Simulation summary

1. Sc₅YN₆ (P2/m): DFT-r2SCAN atomic volume 12.0 Å^3/atom
2. ordered Na₀.₅Li₀.₅ZnI₃ (Cm): PET-MAD-S 1.6 (machine-learned potential) atomic volume 34.8 Å^3/atom
3. Mg3V2O8 (Cmce), +3.6% uniaxial strain along [001]: DFT-PBEsol atomic volume 11.2 Å^3/atom
4. BaRuNiO₆ (P312): SCAN+rVV10 atomic volume 13.7 Å^3/atom
5. BaPtInSn2 (Imm2): optB88-vdW atomic volume 27.6 Å^3/atom
6. Li₂CdSnBr₆ (R3), (101̄0) in-plane biaxial strain of -0.75%: DFT-PBEsol atomic volume 26.5 Å^3/atom
7. NbPt₂ (Immm): DFT-r2SCAN atomic volume 15.8 Å^3/atom; vs experiment: volume 15.60 Å³/atom (diffraction)
8. LaNi₄Al (Cmmm): DFT-r2SCAN atomic volume 14.6 Å^3/atom